First-principles data

Cd₂CaAs₂ [P3̄m1, trigonal]
functional: hybrid DFT (HSE06)
calculated lowest direct band-gap energy E_dir: 1.151 eV

Ti [P6/mmm], at 12 GPa
functional: DFT (PBEsol)
bulk resistivity at room temperature: 39.0 micro-ohm cm
experimental value: Ti (P63/mmc) at ambient pressure: resistivity 42 μΩ cm (bulk)

AlB2-type MgB2 [P6/mmm], +1.6% uniaxial strain along [0001], other dimensions held
functional: DFT (r2SCAN)
DOS near E_F (about ±0.2 eV): 0.219 states/eV per atom
Fermi velocity averaged over the Fermi surface: 8.684 10⁵ m/s
isotropically averaged Drude plasma energy: 7.016 eV
Drude plasma frequency for light polarized in the basal plane: 7.281 eV
c-axis Drude plasma frequency: 6.453 eV
ρ × λ (directional average): 9.483 10⁻¹⁶ Ω m²
experimental value: MgB2 (P6/mmm): plasma energy 6.3 eV (roughly, along c, from the spectral weight below 1.7 eV, at room temperature, by ellipsometry and reflectivity, on a single crystal); unstrained MgB2 (P6/mmm): plasma energy 6.3 eV (in the basal plane, 295 K, ellipsometry and reflectivity)

w-BN, biaxially strained by +1% in the (101̄0) plane
functional: DFT (LDA)
calculated E_g: 4.91 eV
experimental value: unstrained BN (phase not stated): band gap 5.8 eV (298 K)

Mo₂NbTa [Fm3̄m, cubic]
functional: DFT (r2SCAN)
Θ_D (elastic): 342.1 K

wurtzite SiC, biaxially strained by -1.5% in the (101̄0) plane
functional: HSE06@PBE
calculated E_g: 3.15 eV
experimental value: unstrained SiC (2H, P63mc): band gap 3.33 eV (indirect)

Au₂BaS₂ [I4/mmm, tetragonal]
functional: DFT (r2SCAN)
formation energy from the elements: -0.76 eV per atom

lonsdaleite Si, uniaxial [112̄0] strain of +2.4%
functional: DFT (PBE)
remark: doubtful: the gap is so narrow that the bands may be crossed or inverted
calculated E_g: 0.12 eV
experimental value: unstrained Si (4-layer polytype, P63/mmc): band gap 1.2 eV (optical transmission)

AlB2-type YB2 [P6/mmm], +2% uniaxial strain along [11-20]
functional: DFT (PBEsol)
mean strain normal to the load axis: -0.287 %

cubic LiI
functional: PET-OMAD-S (machine-learned potential)
remark: without LO-TO splitting
ω_max(Γ): 155 cm⁻¹
experimental value: LiI (Fm-3m): highest zone-centre phonon 144 cm⁻¹ (film, far-infrared transmission)

rock salt KCl
functional: DFT (PBEsol)
G_H: 10.01 GPa
Young's modulus (Voigt–Reuss–Hill average): 25.48 GPa
C11: 43.69 GPa
C12: 6.14 GPa
C44: 6.39 GPa
largest normal-mode wavenumber at the simulation cell's Brillouin-zone center: 149.1 cm⁻¹
experimental value: shear modulus 10 GPa, Young's modulus 24 GPa (298 K, forged single crystal), C11 41 GPa (single crystal, 308 K, ultrasonic pulse superposition), C12 7.04 GPa (single crystal, 298 K), C44 6.3 GPa (NaCl type, single crystal, 298 K)

fluorite-type LaH₂ [Fm3̄m, cubic]
functional: DFT (r2SCAN)
remark: without LO-TO splitting
ω_max(Γ): 962 cm⁻¹